| Compound | Symmetry | Case | Method | Remark | Result | measured |
|---|---|---|---|---|---|---|
| IrCuAl4 | P4/mmm | - | PW91 | - | mean density of states in a window of roughly ±0.2 eV centred on EF 0.409 states/eV per atom | - |
| zirconium germanate | I-4m2 | - | DFT (PBEsol) | - | total (electronic + ionic) dielectric constant 13.2 | - |
| lutetium sulfide | R-3c | - | DFT (r2SCAN) | - | V/N 23.8 Å³ per atom | - |
| Zn2SnGeO6 | R3 | -1.5% (0001) biaxial strain | DFT (PBE) | - | strain energy 6.094 meV/atom; mean in-plane normal stress in the tension-positive convention -5.824 GPa | - |
| Ag5Pb2O6 | P-31m | - | DFT (r2SCAN) | - | V/N 15.3 Å³ per atom | volume = 15.13 Å³/atom (diffraction) |
| HgZnSe2 | R3m | +0.8% (11-20) biaxial strain | DFT (PBE) | - | out-of-plane strain normal to (11-20) -0.719 % | - |
| BaSrHf2O6 | Fm-3m | cell parameters taken from BaSrTi2O6 | DFT (PBEsol) | - | average distance from each atom to its closest neighbor 2.129 Å; mean bond length between the Hf site and its 6 nearest neighbours 1.966 Å | - |
| WGeSi | C2/m | - | DFT (r2SCAN) | - | E_f -0.07 eV per atom | - |
| BiScAl2O6 | I-42m | - | MACE-MPA-0 (machine-learned potential) | - | E_f -2.70 eV per atom | - |
| SnS | P63/mmc | - | DFT (LDA) | - | E_f -0.45 eV per atom | SnS (Pnma): formation enthalpy = -100 kJ/mol (298 K) |
| Co3Au3Sn2 | R-3m | - | DFT (LDA) | - | net magnetic moment μ 0.39 μ_B/atom | - |
| Ge2Si3 | Cm | - | DFT (PBE) | doubtful: it includes the strain energy of another functional's geometry | E_f 0.02 eV per atom | - |
| TiPdNi2Si8 | Cmmm | - | WC | - | mean density of states in a window of roughly ±0.4 eV centred on EF 0.427 states/eV per atom | - |
| ThNi2H2 | P6/mmm | - | DFT (PBEsol) | - | E_f -0.45 eV per atom | - |
| YMnSi | P4/nmm | - | DFT (r2SCAN) | - | mean density of states in a window of roughly ±0.2 eV centred on EF 0.476 states/eV per atom; near-EF spin polarization -60.08 %; highest spin moment of any atom 2.429 Bohr magnetons | - |
| Nb2Al3C4 | P6_3/mmc | - | SevenNet-l3i5 (machine-learned potential) | - | compression modulus 213 GPa | - |